First-principles data

Cu4ZrTe4 [P-43m] was studied in r2SCAN+rVV10, where its calculated band gap equals 1.43 eV.

ordered Na₀.₅Li₁.₅S [Pmc2₁] was studied in HSE, where its calculated band gap equals 4.67 eV.

NaPb3SbS5 [P1] was studied in HSE, where its calculated band gap equals 1.31 eV.

Within HSE, K2 O3 Th1 [C2/m] is found to have a calculated band gap of 5.27 eV.

When Ag2HgI4 (I-4) is measured, the band gap is 2.45 eV (nanostructure, diffuse reflectance). Ag₂HgI₄ (silver tetraiodomercurate) [P4̄2m] was studied in DD-r2SCANH with spin-orbit coupling, where its calculated band gap equals 2.25 eV.

Within HSE, (AsI3)(PI3) [P3] is found to have a calculated band gap of 2.69 eV.

Within HSE, Ag1 F3 O1 Ti1 [Pc] is found to have a calculated band gap of 3.60 eV.

Li₂BeF₄ (FLiBe) [Pnma] was studied in HSE, where its calculated band gap equals 11.05 eV.

Within HSE, As1 Cs1 Mo1 O6 [Fddd] is found to have a calculated band gap of 4.18 eV.

Within HSE, Bi2ZnTiO6 [I4mm] is found to have a calculated band gap of 2.72 eV.

Measurements on Al2 Ga1 N3 (alloy, P63mc) find a band gap of 4.87 eV (film, optical transmittance and reflectance). Al2 Ga1 N3 [Cmc2₁] was studied in HSE, where its calculated band gap equals 4.80 eV.

La₂O₂Se (lanthanum oxyselenide) [P3̄m1] was studied in HSE, where its calculated band gap equals 3.38 eV.